Calculated properties

Li2GeSe3 (space group Cmc21) by derived from HSE06, and from the study of doping limits (r²SCAN+rVV10, against HSE06's band edges) → Fermi energy range ΔE_F between the two doping limits 1.15 eV
KGa3O5 (space group Pna21), interstitial H by the study of a defect (r²SCAN, against HSE06's band edges) → mid-gap defect formation energy in the most favourable chemical-potential limit -0.53 eV
Ti16N19 (space group Pmm2), no spin by r2SCAN → density 4.38 g/cm³, energy of cohesion 6.45 eV atom⁻¹, DOS at the Fermi level 0.353 per eV per atom
trigonal NiPt2 (space group P-3m1) by r2SCAN → density 17.59 g/cm³, energy relative to competing phases -19 meV atom⁻¹, energy of cohesion 5.47 eV atom⁻¹, DOS at the Fermi level 0.49 per eV per atom
orthorhombic NaMg2AlO4 (space group Pmn21) by HSE06 → average volume per atom 12 Å3/atom
Ca2ThN2 (space group R-3m) by r²SCAN+rVV10 → density 5.38 g/cm³, energy relative to competing phases 64 meV atom⁻¹, energy of cohesion 5.37 eV atom⁻¹, DOS at the Fermi level 0.43 per eV per atom
PtSiS (space group Pbca) by r²SCAN+rVV10 → magnetic moment per atom 0.0 μB/atom
Hf4Ge2Si4SbTe (space group Amm2) by r2SCAN → density 9.08 g/cm³, energy relative to competing phases 62 meV atom⁻¹, energy of cohesion 5.29 eV atom⁻¹, DOS at the Fermi level 0.22 per eV per atom
orthorhombic KMnO4 (space group Pnma) by r²SCAN+U → density 2.79 g/cm³, energy relative to competing phases 106 meV atom⁻¹ [expt.: density = 2.703 g/cm³ (293 K)]
(210)-oriented triclinic Sr7Sn23Sb2O32 surface (space group P1) by r2SCAN (remark: may be polar) → E_surf 0.4 J m-2
(101)-oriented triclinic Mg22SnTe24 surface (space group P1) by r²SCAN+rVV10 (remark: may be polar) → E_surf 0.6 J m-2
monoclinic Ca2(C2)(CN2) (space group C2/m), (111) face by PBEsol → E_surf 0.4 J m-2
hexagonal Pb3Th2Zr4N4 (space group P63/mmc), no spin by r2SCAN → calculated VBM–CBM gap 0.0 eV
PaVO5 (space group Pbcm), (001) surface by PBEsol → E_surf 0.7 J m-2
Sc2Te (space group C2/m) by r²SCAN+rVV10 (remark: the magnetic order is undecided) → largest local moment 0.25 Bohr magnetons, saturation magnetic polarisation J_s 0.00 T, absolute DOS spin polarization at E_F 0.00 %, energy of the lowest non-ferromagnetic order relative to the ferromagnetic state -2 meV per magnetic atom
half-Heusler ScPtSb by r2SCAN → density 9.38 g/cm³, energy relative to competing phases -265 meV atom⁻¹, energy of cohesion 5.39 eV atom⁻¹
Be19Sn3Ge20P38 (space group P2) by r²SCANh → calculated E_g (with SOC) 1.14 eV, density 3.65 g/cm³, energy relative to competing phases 62 meV atom⁻¹
tetragonal Fe17Pt2 (space group I4/mmm) by r2SCAN → modulus of rigidity 61 GPa, Young modulus 165 GPa
orthorhombic Cd2TeS (space group Pmc21), temperature: 300 by Boltzmann equation in r²SCAN → directionally averaged lattice thermal conductivity κ_L at room temperature from the r2SCAN phonon BTE 3.25 W/(m K), worst-direction phonon thermal conductivity k_ph at room temperature (Boltzmann transport, r2SCAN) 2.91 W/(m K), anisotropy factor κ_lat(max)/κ_lat(min) at room temperature from the BTE with the r2SCAN meta-GGA 1.23, average phonon linewidth-to-frequency ratio at room temperature from the Boltzmann transport equation with r2SCAN 2.01 %, ratio of coherence conductivity κ_c to total lattice thermal conductivity κ_L at room temperature (BTE with the r2SCAN functional) 3.10 %
tetragonal W2AlB2 (space group P4/mbm) by r2SCAN → density 12.76 g/cm³, energy relative to competing phases 4 meV atom⁻¹, energy of cohesion 6.72 eV atom⁻¹, DOS at the Fermi level 0.35 per eV per atom
monoclinic Zr8AuAl2Pb4N4 (space group Pm) by PBEsol → modulus of rigidity 39 GPa, Young modulus 104 GPa
orthorhombic PdSe2 (space group Pbca) by r²SCAN+rVV10 → energy of exfoliation 26.6 meV Å⁻², exfoliation energy E_exf (dispersion term omitted) 9.4 meV Å⁻²
orthorhombic MgScO(BO3) (space group Pnma) by a hybrid's calculation of manganese's light (HSE06 ΔSCF on r²SCAN+U's structure, scaled to measurement) → photon energy of Mn(II) emission 1.76 eV
GeAs2O7 (space group Pnn2) by r²SCAN+rVV10 → interband spacing to the next-higher band at the electron band edge 1.70 eV, minimum energy spacing between the highest and second-highest valence bands near the band edge 0.00 eV, hole effective mass in the lightest direction 4.11 m_e, largest principal effective mass of holes 20.08 m_e, abs(E_v↑ − E_v↓) 0.00 eV, separation ΔE between the top valence band and the next lower band at the hole band edge 0.18 eV